Calculated properties

PTaO₄ (No. 65), uniaxially strained by +3% along [010] | PET-OMAD-S (machine-learned potential) | softest optical mode frequency at q = 0 (negative if unstable) 174.2 cm⁻¹
ZrTa₃Si₄ (No. 6) | r²SCAN | formation energy from the elements -0.5 eV atom⁻¹
Cu₂Si (No. 194), P = 6 GPa | r2SCAN+rVV10 | DOS within ~0.2 eV of EF 0.263 states/eV per atom
SiO₂ (No. 46), biaxial ε∥ = +2.25%, (100) plane | GGA-PBE | computed lowest direct band-gap energy E_dir 5.739 eV [expt.: unstrained SiO2 (P42/mnm): optical gap = 8.75 eV (single crystal, 290 K, optical absorption threshold)]
rhombohedral Al₄C₃ (No. 166), biaxial ε∥ = -1.6%, (0001) plane | GGA-PBE | electron band mass 0.34 mₑ
WGe2 (I4/mmm), at 1.5 GPa | GGA-PBEsol | average volume per atom 15 A^3/atom
zircon-type ZrSiO₄, uniaxially strained by -4.5% along [110] | GGA-PBE (remark: without LO-TO splitting) | top zone-centre optical mode 981 cm⁻¹ [expt.: unstrained ZrSiO4 (zircon, tetragonal, I41/amd): highest zone-centre phonon = 1008 cm⁻¹ (Raman spectroscopy)]
TaTiN₂ (No. 44) | MACE-MPA-0 (machine-learned potential) | compression modulus 329 GPa
wurtzite InSb, biaxial ε∥ = -1%, (0001) plane | DFT-LDA | softest optical mode frequency at q = 0 (negative if unstable) 30.09 cm⁻¹
GaAl₂N₃ (No. 156), +3% [0001] uniaxial strain, lateral dimensions fixed | PBE+D3 | electron band mass 0.23 mₑ
LaScGaN₃ (No. 156) | GGA-PBE | formation energy from the elements -0.9 eV atom⁻¹
CdHgTe₂ (No. 115) | PET-OMat-S (machine-learned potential) | average volume per atom 37 A^3/atom
Nd5Mn2Rh3 (I213) | GGA-PBE | average volume per atom 24 A^3/atom
Mn₉Co₃O₁₆ (No. 115) | PBE+U | average volume per atom 11 A^3/atom
MnCoPdNi (No. 25), +2% equibiaxial strain in (010), other strain components zero | GGA-PBE | total magnetic moment per atom 1.6 μB per atom
BaSn₂Bi₂ (No. 164) | DFT-LDA | crystal density 7.562 g cm⁻³ | average nearest-neighbor distance 3.153 Å | a-axis lattice constant 5.432 Å | unit-cell edge length c 6.812 Å | average Sn-site bond length (4 nearest neighbors) 3.115 Å
ScTaCl8 (P2) | PBE+D3(BJ) | average Sc-site bond length (4 nearest neighbors) 2.417 Å
WMo₂ (No. 69), uniaxially strained by +4.5% along [001] | PET-OMat-S (machine-learned potential) | average volume per atom 16 A^3/atom
2H-Si | CHGNet 0.3.0 (machine-learned potential) | transverse sound velocity vt of the polycrystalline aggregate 4.522 km/s | ΘD (elastic) 548.8 K [expt.: Si (Fd-3m): transverse speed of sound = 5.34 km/s; Si (phase not stated): Debye temperature = 647 K (elastic-limit (low-temperature) value, semiconducting phase)]
SrZrO₃ (No. 221), lattice parameters set to SrTiO₃ values | revPBE | electron band mass 0.44 mₑ
Sn₃GeO₈ (No. 12), biaxial ε∥ = +3%, (001) plane | GGA-PBE | electron band mass 0.16 mₑ
LaPbAlTiO₆ (No. 131), biaxial ε∥ = -2%, (001) plane | r²SCAN | strain component in the direction normal to (001) 1.756 %
WTiO₄ (No. 119), P = 5 GPa | PW91 | DOS within ~0.2 eV of EF 0.280 states/eV per atom
HfSi₄CGe₄ (No. 160), P = 7.5 GPa | r²SCAN | DOS within ~0.2 eV of EF 0.434 states/eV per atom
LiNO3 (R-3c), -0.5% uniaxial strain along [11-20] | PBE0@PBE | computed lowest direct band-gap energy E_dir 6.394 eV
CoNi2Pd (I-4m2) | EAM (force field) | average volume per atom 12 A^3/atom
Co₂NiSi₆ (No. 164), biaxial ε∥ = -2.4%, (0001) plane | GGA-PBEsol | DOS within ~0.2 eV of EF 0.245 states/eV per atom | mean in-plane stress σ∥ (positive = tensile) -8.552 GPa
Ga₄SbP₃As₂ (No. 8) | GGA-PBEsol | average volume per atom 23 A^3/atom
SnCdSe₂ (No. 123) | r²SCAN | a-axis lattice constant 4.137 Å | unit-cell edge length c 5.839 Å | crystal density 6.464 g cm⁻³ | average nearest-neighbor distance 2.920 Å | shortest center-to-vertex distance in the Se coordination polyhedron 2.920 Å | longest Se–neighbour distance in the first coordination sphere 2.925 Å
baddeleyite-type TiO₂ (No. 14) | SCAN | computed lowest direct band-gap energy E_dir 2.726 eV [expt.: TiO2 (anatase, I41/amd): smallest direct gap = 3.98 eV (experiment quoted from earlier work)]
ScV6GaGe5 (P-6m2) | GGA-PBE | formation energy from the elements -0.4 eV atom⁻¹
InGa3Se2S2 (P3m1), +2% uniaxial strain along [11-20] | DFT-LDA | reciprocal of the direction-averaged inverse hole effective mass 0.199 mₑ